formula & space group & system & method & remark & net magnetization [μ_B/atom] & expt. \\
\hline
HfCrSi2C4 & P3m1 & using the HfTaSi2C4 cell parameters & HSE06 & - & 0.25 & - \\
strontium cobalt oxide (Sr3Co2O6) & I4/mmm & - & HSE06 & - & 0.36 & Sr3Co2O6 (R-3c): saturation moment per atom = 0.4091 μB (powder, in a saturating field, SQUID magnetometry) \\
Ti5Co & P4/mmm & - & AM05 & - & 0.03 & - \\
manganese germanide (Mn3Ge) & I4/mmm & ε_biax = -0.5% in the (100) plane & LDA & not the ground state & 1.05 & unstrained Mn3Ge (D0_22, I4/mmm): saturation moment per atom = 0.23 μB (298 K, composition Mn3.4Ge) \\
Mn2InGe & P4/mmm & - & SCAN+rVV10 & doubtful: it relaxed to a cell whose proportions differ from the given one's by over 8% & 1.71 & - \\
InMnO3 & P63/mmc & at 3 GPa & PBEsol & - & 0.74 & - \\
orthorhombic CuGeO3 & Pmma & - & r2SCAN & not the ground state & 0.20 & - \\
rubidium chromium sulfide (RbCrS2) & R3m & - & WC & - & 0.75 & - \\